| formula | space group | system | method | remark | result | lab value |
|---|---|---|---|---|---|---|
| monoclinic HfO2 | P21/c | C on O's site next to Ta on Hf's site, charge -1, at a 4-fold site of O, C1 symmetry, local vibrational mode: the only one, mainly a stretch of Ta-C | r2SCAN meta-GGA | its lab check passed, but had no case like this | harmonic vibrational wavenumber 917 cm⁻¹; harmonic LVM frequency (defect carbon as ¹³C instead of ¹²C) 888 cm⁻¹ | - |
| bare amorphous InGaZnO4 | - | C atom (bonded to 3 C and Ru; one of 2 alike) of intact adsorbed Ru(EtCp)2, coverage 0.86 per nm² | HSE06 ΔSCF on r²SCAN+rVV10 geometries | its lab check passed, but had no case like this; one small patch, and a learned potential made the glass; a bond of the surface opens | C 1s core-electron binding energy (CEBE) from the adsorbate-free substrate's vacuum level on a scale anchored to one measured line 291.50 eV | - |
| AlSb | F-43m | Ge on Sb's site, charge -1, no free-carrier scattering, 1e20 defects/cm³ | PBEsol (partly with r²SCAN force constants) + T-matrix and Boltzmann transport | the same calculation in r2SCAN missed its lab check on dopants that give free carriers | phonon thermal conductivity at 300 K with the defect's mass mismatch but unchanged force constants 33.3 W m-1 K-1 | - |
| Rh | Fm-3m, no. 225 | Zn substitutional | PBEsol + defect scattering theory | - | dilute-limit defect resistivity per at.% 3.09 μΩ cm per at.% | - |
| pyridine adsorbed on 4H-SiC(0001), with one H on each top Si atom | - | coverage 1.02 per nm², intact | HSE06-D3//r²SCAN+rVV10 | not checked against measurements | ΔE_ads (negative means binding) -0.46 eV | - |
| Pd3Pb2Te2 | Pmmn | r2SCAN structure, axes a < c < b | DFT (PBEsol) | - | average Fermi velocity 6.20 ×10⁵ m/s | - |
| hydroxylated α-cristobalite SiO2(101) (single silanols, 4.9 OH/nm²) | - | C atom (in C3H9OSi; bonded to 3 H and O) of the adsorbed product of the step O-SiMe3* + H2O2 → O-SiMe2(OMe)* + H2O (earlier: SiMe3(NMe2) binds at O-H and loses NMe2 as HNMe2), coverage 0.61 per nm² | r²SCAN+rVV10 | the product may have lower forms | C–H bond length 1.09 angstrom; C–O bond length 1.43 angstrom; height along the surface normal, measured from the adsorbate-free slab's topmost heavy atom 2.1 angstrom | - |
| first transition state in the aqueous cleavage of the Si-O bond of Si(OPO(OH)2)(OSiH3)2-OSiH3 (a cluster model of SiO2) by water (helped by H3PO4) | - | 3 further explicit waters, etchant at 1 mol/L, associative path; at this point: Si-O forms | B3LYP-D4/C-PCM | - | Si–O(leaving group) distance 1.619 angstrom; unsigned wavenumber of the imaginary mode 80 cm⁻¹; Si···O distance for the bond being formed 2.205 angstrom; angle between the incoming and leaving groups at the reaction center 82 deg | - |
| zinc blende Ge0.5Si0.5 | - | Y substitutional on Si, ordered model, charge +1, Y relaxed off the site, no free-carrier scattering | HSE06 (partly with r²SCAN force constants) + T-matrix and Boltzmann transport | the same calculation in r2SCAN missed its lab check on dopants that give free carriers; rough, as its electronic state depends on the k-points; the real, disordered material conducts heat much less well | κL at 300 K with 1 × 10¹⁷ defects/cm³ 131 W m-1 K-1; lattice component of the thermal conductivity at 300 K with 1 × 10¹⁸ defects per cm³ 119 W m-1 K-1; lattice thermal conductivity κl (300 K, 1e19 defects/cm³) 75.8 W m-1 K-1; kph (300 K, defect conc. 1e20 cm⁻³) 29.7 W m-1 K-1 | - |
| gas-phase ligand-exchange reaction RhCl(PF3)2 + Al(CH3)3 → Rh(CH3)(PF3)2 + Al(CH3)2Cl | - | - | ωB97X-D3(BJ) | - | r(Rh–Cl) of the reacting bond in the first reactant 2.26 angstrom; MBO(Rh–Cl) for the reacting bond in the first reactant 0.86; Hirshfeld stockholder charge of the first reactant's rhodium atom 0.13 e; Al–C interatomic distance for the bond undergoing reaction in the second reactant 1.96 angstrom; Mayer bond order of the reacting Al-C bond in the second reactant 1.05; Hirshfeld charge on Al in the second reactant 0.59 e | - |
| gas-phase dissociation SiH2(nPr) → SiH2 + nPr | - | - | PBE0-D3(BJ)//ωB97X-D3(BJ) | not checked against measurements | D_0 2.75 eV | - |
| (0001) face of ruthenium with 25% of its hcp hollows filled by oxygen in a 2×2 superstructure | - | O atom (bonded to H and C; donating an H bond to O) of intact adsorbed tBuCOOH, coverage 0.99 per nm² | PBEsol ΔSCF on r²SCAN+rVV10 geometries | not checked against measurements | core-level O 1s binding-energy shift (relative to O bonded to H and C in gaseous tBuCOOH, after adding the adsorbate-free surface's work function) -1.37 eV | - |
| gas-phase reaction Bi(NiPr2)3 → BiH(NiPr2)2 + iPrN=CMe2 | - | - | r²SCAN-D4//PBE0-D3(BJ) | not checked against measurements | enthalpy change of the reaction at 298 K 46.4 kJ mol⁻¹ | - |
| A-type La2O3 | - | Y substitutional on La, net spin 0 μB at charge 0 and 1 μB at charge -1 | r2SCAN meta-GGA | one charge would lose its carrier to a band; such energies were too low in their lab check | optical ionization energy (vertical) for electron detrapping from charge -1 0.74 eV | - |
| sapphire (Al2O3) | - | Si substitutional on Al, in its lowest form at each charge | HSE06 hybrid DFT | not checked against measurements | (+/-) charge transition level above the VBM 7.07 eV; pressure coefficient of the energy separation from the VBM up to the (+1/-1) level 37 meV/GPa; pressure coefficient of the (+1/-1) transition level relative to the conduction band, as depth below the CBM 14 meV/GPa | - |
| formation of C2H6* and Zn* from Zn(C2H5)* and H* on Cu(111) | - | - | harmonic transition-state theory on r²SCAN+rVV10//rev-vdW-DF2 | the same calculation in rev-vdW-DF2 missed its lab check on barriers | log10 of the site-normalized forward rate constant in s⁻¹ at unit coverages, 200 °C -2.9; log10 of the site-normalized forward rate constant in s⁻¹ at unit coverages, 300 °C -0.1; log10 of the site-normalized forward rate constant in s⁻¹ at unit coverages, 400 °C 1.9; log10(k_rev/s⁻¹) at 300 °C, per site at unit coverages -1.8 | - |
| bare TiN(100) | - | acetylacetone (enol) adsorbed, 1.16 nm² cell | r²SCAN+rVV10 | - | shortest distance from the molecule's O to the surface's Ti 1.99 angstrom; shortest distance from the molecule's C to the surface's Ti 2.27 angstrom; adsorption-induced elongation of the molecule's longest-stretched C-O bond 14 %; Bader charge of the adsorbate -1.17 e | - |
| niobium nitride Nb2N | P-31m, no. 162 | - | optB86b-vdW on r²SCAN geometries | - | heat of formation -1.05 eV atom⁻¹ | formation enthalpy -255.6 kJ/mol, or -0.8832 eV/atom (298.15 K, combustion bomb calorimetry) |
| the gas-phase dissociative electron attachment e⁻ + GaCl3(NMe3) → GaCl2(NMe3) + Cl⁻ | - | - | r²SCAN-D4//ωB97X-D3(BJ) | not checked against measurements | thermochemical onset at 0 K 0.90 eV | - |
| amorphous In-Ga-Zn oxide (In:Ga:Zn = 5:1:3) | - | O atom (bonded to 2 In and 2 Zn; 3.31 Å from the defect) at an O vacancy (charge 0; the missing O was bonded to 2 In, 1 Ga and 1 Zn; nearest metals Ga at 1.8 Å, In at 2.1 Å, In at 2.1 Å, Zn at 2.5 Å and Ga at 3.5 Å) | LAK on r²SCAN geometries | such values missed their lab check; a learned potential made the glass | ¹⁷O quadrupole coupling constant (C_Q) 3.61 MHz | - |
| PF3 adsorbed on Mo(110) precovered with 6.8 O per nm² | - | 1.75 nm² cell | RPBE//rev-vdW-DF2 | the same calculation in rev-vdW-DF2 missed its lab check on clean surfaces | binding energy to the surface (negative if bound) -0.76 eV | - |
| a free-standing (001) film of 4 cation layers cut from tetragonal (P42/nmc) ZrO2 | - | indexed on a 3.6 × 3.6 × 5.2 Å cell, with 2 H2O taken up on each face per 26 Å² cell | PBEsol on r²SCAN+rVV10 geometries | not checked against measurements; the film left that phase as it relaxed, and what it became depends on the search | slab energy in excess of the bulk crystal and free H2O at 0 K, divided by the total area of both surfaces -0.279 J m-2; ΔE vs. bulk m-phase (P21/c) and free H2O at 0 K -33.8 meV per cation | - |
| the gas-phase dissociation GeH(NMe2)2 → GeH(NMe2) + NMe2 | - | - | ωB97M-V//ωB97X-D3(BJ) | not checked against measurements | D_0 1.20 eV | - |
| amorphous InGaO_x (In/Ga = 1/1) | - | O atom (neighbours Ga at 1.81 Å (which has 4 O), In at 2.12 Å (5 O), In at 2.12 Å (6 O)), defect-free, quenched sample 2, rearranged to a lower form, 1 eV broadening, energy scale calibrated to ZnO's measured peak | r²SCAN with a full core hole | such values missed their lab check; a learned potential made the glass | onset energy of the oxygen K-edge NEXAFS spectrum at the 0.25 Mb level 531.98 eV; centre of gravity of the oxygen K-edge X-ray absorption spectrum over 528–548 eV 538.74 eV; energy of the 1st of 4 peaks in the oxygen K-edge X-ray absorption spectrum 533.8 eV; absorption peak position E_peak at the O K edge (peak 2 of 4) 537.3 eV; position of the 3rd of 4 oxygen K-edge X-ray absorption peaks 543.2 eV; photon energy of the 4th of 4 absorption maxima at the oxygen K edge 547.2 eV | - |